{"formula": "2H-YCuO2", "sg": "P6_3/mmc, no. 194", "xc": "hybrid DFT (HSE06)", "theoretical smallest direct gap [eV]": 4.271}
{"formula": "AlGa2SbAs2", "sg": "P3m1, no. 156", "xc": "DFT-PBEsol", "lowest optical phonon at the zone centre (negative if imaginary) [cm⁻¹]": 43.86}
{"formula": "ZnGeN2", "sg": "R3m, no. 160", "xc": "MACE-MPA-0 (machine-learned potential)", "volume [Å³/atom]": 12.1, "observed": "ZnGeN2 (Pna21): volume = 11.40 Å³/atom (diffraction)"}
{"formula": "CdCuO2", "sg": "P4/mmm, no. 123", "xc": "DFT-PBE", "lowest optical phonon at the zone centre (negative if imaginary) [cm⁻¹]": -180.1}